Simulation summary

Au [Fm-3m, no. 225] / PBEsol / single-crystal elastic constant C44: 34.90 GPa / Voigt-Reuss-Hill Poisson ratio ν_VRH: 0.435 / v_L (polycrystal): 3.274 km/s / isotropic aggregate V_S: 1.108 km/s / θ_D^el: 145.9 K [measured: C44 = 42 GPa (fcc), Poisson's ratio = 0.41 (293 K), longitudinal speed of sound = 3240 m/s (293 K, hard drawn), transverse speed of sound = 1.2 km/s (polycrystal, 295 K), Debye temperature = 175 K (from electrical resistivity)]
MgMn3F8 [Immm] / LDA+U / net magnetization: 0.4 Bohr magnetons per atom
WSi2 [Fm-3m, no. 225] / PBE (remark: doubtful) / mean Fermi speed: 4.806 10⁵ m/s
LiInAsCl [R3m, no. 160] / PBEsol / mass per unit volume: 3.725 g/cm^3 / mean nearest-neighbor separation: 2.539 Å / cell parameter a: 4.222 Å / c lattice constant: 20.11 Å / average distance from the Li site to its 4 nearest neighbors: 2.534 Å
MnFeSSe, sheet / HSEsol (remark: doubtful) / maximum local spin moment: 3.862 Bohr magnetons
ordered In0.75Al0.25P0.75As0.25 [P3m1, no. 156], under uniaxial strain of -0.75% in the [0001] direction / PBEsol+D3 / theoretical E_g (direct): 0.592 eV
tetragonal ZrO2, (001) in-plane biaxial strain of -1% / GW (G0W0 from PBE) / theoretical E_g (direct): 5.757 eV [measured: ZrO2 (tetragonal, P42/nmc): smallest direct gap = 5.87 eV (film, nanostructure, 5 nm layers in Al2O3 nanolaminate, Al2O3 absorption subtracted, optical transmission and reflection)]
Sn2S3Se [P3m1], -0.75% biaxial strain in the (0001) plane / HSE06@PBE / theoretical E_g (direct): 1.642 eV